Calculated properties

spinel iron chromite by PBE+U -> atomic volume 10.9 Å^3/atom [measured: volume = 10.50 Å³/atom (diffraction)]
uranium disilicide (USi₂) in No. 141 by GGA-PBEsol -> atomic volume 17.5 Å^3/atom [measured: volume = 18.14 Å³/atom (diffraction)]
L12 PdCu₃ in No. 221 by PBE+D3 -> atomic volume 12.2 Å^3/atom [measured: volume = 12.56 Å³/atom (diffraction)]
YNiSi3 in Cmmm by PBE+D3 -> atomic volume 15.9 Å^3/atom [measured: YNiSi3 (Amm2): volume = 16.59 Å³/atom (diffraction)]
1T-VSe2 in P-3m1 by vdW-DF2 -> atomic volume 23.4 Å^3/atom
vacancy-ordered double perovskite cesium tellurium iodide by HSE -> atomic volume 47.9 Å^3/atom
Fe2MnGa in Fm-3m by r2SCAN0 -> atomic volume 14.2 Å^3/atom
InSb2S4Cl in C2/m by HSE06+D3 -> atomic volume 23.1 Å^3/atom [measured: volume = 24.32 Å³/atom (293 K, diffraction)]